First-principles data

RhPt4Al5 [P4/m] | TPSS (remark: doubtful: it includes the strain energy of another functional's geometry) | heat of formation: -0.95 eV atom⁻¹
B2PAs [Pmc21] | HSE06 | mean atomic volume: 12.5 Å³ per atom
anti-ThCr2Si2-type BiEr2O2 [I4/mmm] | PBEsol (remark: doubtful) | unit-cell parameter c: 13.88 Å [experimental value: c = 13.15 Å (powder)]
NbSc2LiO6 [R3] | PBEsol | G_VRH: 62.29 GPa | Hill-averaged Young's modulus: 157.5 GPa | stiffness matrix element C11: 236.6 GPa | stiffness matrix element C12: 104.9 GPa | stiffness matrix element C13: 49.59 GPa
Ga4Al2P5Sb [P3m1] | B3PW91 | mean atomic volume: 21.8 Å³ per atom
RhTa [P4/mmm] | PBEsol+SOC | heat of formation: -0.47 eV atom⁻¹
ordered CdSe0.5Te0.5 [Pmm2] | ωB97X | calculated minimum direct energy gap: 5.255 eV
Pt [R-3m] | PBEsol | frequency of the lowest Γ-point optical mode (negative values denote imaginary frequencies): 21.59 cm-1
ZnBeGe2As4 [I-4] | HSE06 | heat of formation: -0.24 eV atom⁻¹
InPd2Hf [Fm-3m] | HSE06 | heat of formation: -0.86 eV atom⁻¹
Fe2BaO6 [P-31m] | PBEsol (remark: not the ground state) | mean atomic volume: 13.1 Å³ per atom
TiNa2F6 [P-62m] | PET-MAD-S 1.6 (machine-learned potential) | stiffness matrix element C44: 26.96 GPa | Poisson's ratio (Voigt–Reuss–Hill average): 0.305 | longitudinal sound velocity vl (polycrystalline): 5.497 km s⁻¹ | polycrystalline shear wave velocity: 2.913 km s⁻¹ | Debye temperature from elastic wave velocities: 446.4 K
Sn2ZnPbSb4 [I-4], P = 4.5 GPa | PBEsol | average DOS within approximately ±0.2 eV of the Fermi level: 0.525 states/eV per atom
AlVTi2C2 [P3m1], lattice parameters set to Ti2NbAlC2 values | HSE03 | average DOS within approximately ±0.4 eV of the Fermi level: 0.310 states/eV per atom
BiAg4K2As [Pmm2] | HSE06 | Debye temperature from elastic wave velocities: 137.9 K
PdLa2Si3 [Pmm2], biaxially strained by +1% in the (001) plane | PET-MAD-S 1.6 (machine-learned potential) (remark: without LO-TO splitting) | highest phonon wavenumber at q = 0 (without LO–TO splitting): 380 cm-1